HSE06 gives GeI2 [Fd-3m] a calculated band gap of 2.9 eV. Measurements on GeI2 (P-3m1) find a band gap of 2.59 eV (optical measurement).
derived from DFT (r2SCAN) predicts that RbZnAlF6 [Imma] has a band gap of the r2SCAN run from which G0W0 starts of 5.63 eV.